## vacancy-ordered double perovskite cesium hafnium chloride, +3% biaxial strain in the (110) plane
PBEsol results
remark: doubtful
hole effective mass mh* harmonically averaged over directions: 1.971 m_e

## pyrite-type ZnSe2 (Pa-3), -1% uniaxial strain along [110]
PET-OMat-S (machine-learned potential) results
average volume per atom: 22 A^3/atom

## MgPd2Sr2 (C2/c, #15)
r2SCAN results
average volume per atom: 26 A^3/atom

## Cs4S4Sn (P-43m, #215)
PET-OMat-S (machine-learned potential) results
bulk modulus B0: 11 GPa

## aluminum niobate (Pbcn, #60), +1.2% biaxial strain in the (001) plane
r2SCAN results
a: 4.532 Å
cell parameter along the b axis: 11.43 Å
c-axis lattice parameter: 4.710 Å
density: 5.004 g/cm3
average nearest-neighbor distance: 1.886 Å
distance from niobium to the closest atom in its first coordination shell: 1.916 Å

## YNi3 (Pm-3m)
AM05 results
DOS near EF (about ±0.2 eV): 0.978 states/eV per atom
average Fermi velocity: 2.243 10⁵ m/s
largest local spin magnetic moment μ_spin: 0.194 μB
expt.: YNi3 (R-3m): ordered moment = 0.057 μB (for Ni, neutron diffraction)

## barium nitridoborate (P212121, #19), +1.6% biaxial strain in the (001) plane
PET-MAD-S 1.6+D3(BJ) (machine-learned potential) results
E_strain: 2.559 meV atom⁻¹
average in-plane normal stress (+ tensile, − compressive): 1.363 GPa

## AlAs3Ga2 (P3m1, #156), -1% uniaxial strain along [11-20]
GW (G₀W₀@PBE) results
calculated smallest valence-to-conduction band gap at the same k-point: 1.170 eV

## NiAs-type CrTe (P63/mmc), +1% uniaxial strain along [11-20]
PBEsol results
average volume per atom: 21 A^3/atom
expt.: unstrained CrTe (P63/mmc): volume = 21.31 Å³/atom (diffraction)

## Ge3Ni8Si (Imm2, #44), at 3 GPa
MACE-MPA-0 (machine-learned potential) results
average volume per atom: 11 A^3/atom

## Ge3N8Zr3 (R3, #146), -2% biaxial strain in the (0001) plane
GLLB-SC results
remark: doubtful
hole effective mass mh* harmonically averaged over directions: 2.834 m_e

## delafossite AgInO2
PBEsol results
lowest optical-branch frequency at the BZ center (negative for an imaginary mode): 84.21 cm⁻¹

## HfSeTe, 2D form
PBE results
remark: doubtful
E_vac − EF: 4.7 eV

## MgZnHfSe4 (C2/m)
LDA results
remark: doubtful
electron effective mass m*: 0.44 m_e

## cubic perovskite barium titanate
r2SCAN results
remark: without LO-TO splitting
ω_max(Γ): 472 cm⁻¹
expt.: BaTiO3 (P4mm): highest zone-centre phonon = 519 cm⁻¹ (polycrystal, Raman)

## MgS (F-43m)
PBEsol results
formation energy from the elements: -1.4 eV atom⁻¹
expt.: MgS (Fm-3m): formation enthalpy = -346 kJ/mol (298.15 K)

## TaWS4 (P-6m2), -1% biaxial strain in the (0001) plane
PBE+D3(BJ) results
relative change in the (0001) interplanar spacing: 0.237 %

## Ca2HgMgPd (Imm2, #44)
PBEsol results
average volume per atom: 24 A^3/atom

## Cd4SeTe3 (P1, #1), Cm order with 42% unlike pairs
PET-OMat-S (machine-learned potential) results
average volume per atom: 35 A^3/atom

## ErVB4 (Pbam)
PBE results
remark: 4f levels left out
calculated band gap on the k-point mesh, which may exceed the true gap (0 if below 0.1 eV): 0.00 eV

## C7Si6Sn (R3m, #160), +1% biaxial strain in the (0001) plane
PBEsol results
electron effective mass m*: 0.39 m_e

## Cd3STe5Zn3 (Cm, #8), -1.5% biaxial strain in the (001) plane
HSE06@PBE results
calculated E_gap: 1.4 eV

## C2Ge2NbSi3 (P3m1, #156)
PW91 results
calculated E_gap: 0.0 eV

## InSSbTe2 (R3m, #160)
HSEsol results
calculated E_gap: 0.0 eV

## Al3Cu2 (P-3m1, #164), +0.8% biaxial strain in the (0001) plane
PBE results
calculated E_gap: 0.0 eV

## AlC3RuTi5 (R3m, #160), +2% uniaxial strain along [0001]
MACE-MPA-0 (machine-learned potential) results
average volume per atom: 13 A^3/atom

## F2OSb2Sr2Ti2 (I4/mmm, #139), +1% biaxial strain in the (001) plane
PBE results
average volume per atom: 20 A^3/atom

## MgCuZn4O6 (P3m1)
PBE+D3(BJ) results
magnetization M: 0.0 μB/atom

## hexagonal cadmium telluride (P63mc, #186)
PBEsol results
average volume per atom: 34 A^3/atom
expt.: CdTe (F-43m): volume = 34.01 Å³/atom (diffraction)

## Hf4N5Nb (I4/mmm, #139)
LAK results
remark: doubtful: it includes the strain energy of another functional's geometry
formation energy from the elements: -1.6 eV atom⁻¹

## Ga4AlP5 (R3m), -2.25% biaxial strain in the (0001) plane, other dimensions held
PET-OMat-S (machine-learned potential) results
E_strain: 13.43 meV atom⁻¹
average in-plane normal stress (+ tensile, − compressive): -4.824 GPa

## ZrMoS4, sheet, +3.6% biaxial strain in its plane
PBE results
electron affinity χ: 6.2 eV